DFT results

Within LDA, Nb2N3 (space group Pnma, #62) is found to have a shear modulus of elasticity of 175 GPa and an E of 450 GPa. Ba2LuSi2O2S4F3 (space group P4/mmm, #123) was studied in an estimate of Ce³⁺'s light (r²SCAN+U ΔSCF and a learned potential's force constants), where its estimated Ce³⁺ Stokes shift equals 0.17 eV and its estimated spectral width of each of the two luminescence bands of trivalent cerium at 300 K equals 163 meV. Within HSE06, LiCaAs (space group P-62m) is found to have a calculated VBM–CBM gap of 2.0 eV. Within r²SCAN+rVV10, CuAlSn2P4 (space group I-4, #82) is found to have a total magnetic moment per atom of 0.0 μB per atom. Within r2SCAN, Ba3Zr8N12 (space group P-3m1, #164) is found to have a volume of 15 Å^3/atom. Within r²SCAN+rVV10, Te7O6F30 (space group P-1) is found to have a total magnetic moment per atom of 0.0 μB per atom. the Cu7Ge2 (3 1 0) surface (space group C2/m, #12) was studied in the study of adsorption in HSE06+D4 (starting from r²SCAN's structures), where its H adsorption energy (HSE06+D4) equals -0.42 eV, its S adsorption energy (HSE06+D4) equals -1.19 eV and its ΔE_H* − ΔE_S* at the HSE06-D4 level equals 0.77 eV. Sc6Pd6CuAl16 (space group Immm, #71) was studied in r2SCAN, where its shear modulus of elasticity equals 71 GPa and its E equals 179 GPa.